DFT results

formula  symmetry  system  theory  remark  result  lab value
BrClK₂  R3̄m  ε_biax = +1.6% in the (0001) plane  MACE-MPA-0 (machine-learned potential)  -  average volume per atom 35.7 A^3/atom  -
rock-salt InN  Fm-3m  +1.6% uniaxial strain along [001], other dimensions held  GFN1-xTB (tight binding)  without LO-TO splitting  highest Γ-point phonon frequency 261 cm^-1  InN (F-43m): highest zone-centre phonon 457 cm⁻¹ (film, Raman scattering)
AgIn₂Sn₂  I4mm  ε_biax = -2.25% in the (001) plane  PBE+D3(BJ)  -  average volume per atom 24.5 A^3/atom  -
BiO₄Sb  Cmmm  -  PBE  -  lowest ω_opt(Γ) (< 0 if imaginary) 79.74 cm^-1  -
Ge₅Se₇Sn₂  C2/m  -  PBEsol  -  unit cell dimension a 17.47 angstrom; unit-cell parameter b 4.010 angstrom; c 9.896 angstrom; density 5.976 g/cm3; mean distance to the closest neighbouring atom 2.751 angstrom; angle β between the conventional lattice vectors a and c 112.4 degrees  -
Zn4Sn2SiGeO12  R3  at 10 GPa  PBE  -  hole effective mass mh* harmonically averaged over directions 2.542 mₑ  -
rhombohedral As  -  -  PBE+D3(BJ)  -  structural energy difference relative to the Pm3̄m form -78.34 meV atom⁻¹  -
C₃Ta₂V  Immm  ε_biax = +1.2% in the (100) plane  PBEsol  -  average DOS within approximately ±0.2 eV of the Fermi level 0.435 states/eV per atom; strain energy 5.734 meV atom⁻¹; mean in-plane stress (negative in compression) 7.930 GPa  -